Computed values

Ir$_2$NiZr [P4/mmm]
functional: HSE06
volume: 15 Å³ per atom

InMg$_2$Ni$_3$ [R-3m]
functional: LDA
formation energy: -0.2 eV per atom

ordered In$_{0.2}$Ga$_{0.8}$N [Imm2]
functional: LC-ωPBE
theoretical band gap: 7.4 eV
observed: In0.2Ga0.8N (alloy, P63mc): band gap = 2.66 eV (film, 45 nm, band-edge photoluminescence peak)

Ti2MoAlN2 [Imm2], at 4 GPa
functional: HISS
volume: 12 Å³ per atom

Ge$_2$IrNi [Pmc2$_1$]
functional: PBEsol
elastic Debye temperature: 350.0 K

CMg$_2$Pt$_6$ [Fm-3m]
functional: PBEsol
lowest optical phonon at the zone centre (negative if imaginary): 73.78 cm⁻¹

ZrNb3C4 [Pm-3m]
functional: PBEsol
density of states within about 0.2 eV of the Fermi level: 0.324 states/eV per atom

ordered Hg$_{0.25}$Cd$_{0.25}$Zn$_{0.5}$Te [P-4m2]
functional: LDA
theoretical smallest direct gap: 0.258 eV

CHf$_2$N$_2$Zr [P3m1], +3% [11-20] uniaxial strain
functional: r²SCAN
lowest optical phonon at the zone centre (negative if imaginary): 88.81 cm⁻¹

BaCa$_2$Mg [P4/mmm]
functional: LDA
volume: 36 Å³ per atom

AlBaZn$_2$ [Fm-3m]
functional: optB88-vdW
remark: doubtful: it includes the strain energy of another functional's geometry
formation energy: -0.1 eV per atom

ordered MgSn$_{0.25}$Ge$_{0.75}$N$_2$ [P1]
functional: HSE06+BSE
refractive index at 589 nm with excitons: 2.326

AlC$_2$N$_2$Zr$_3$ [P3m1], using the Nb$_3$AlC$_2$N$_2$ cell parameters
functional: PBEsol
mean distance to the nearest neighbour: 1.994 Å
mean distance from the Zr site to its 4 nearest neighbours: 2.076 Å

Ti3AuN2 [P6_3/mmc]
functional: PBEsol
bulk modulus: 216 GPa

S$_3$SnSr [R-3c], using the BaSnS$_3$ cell parameters
functional: r²SCAN
theoretical smallest direct gap: 0.540 eV

CSeY$_2$ [R-3m]
functional: PBEsol
volume: 19 Å³ per atom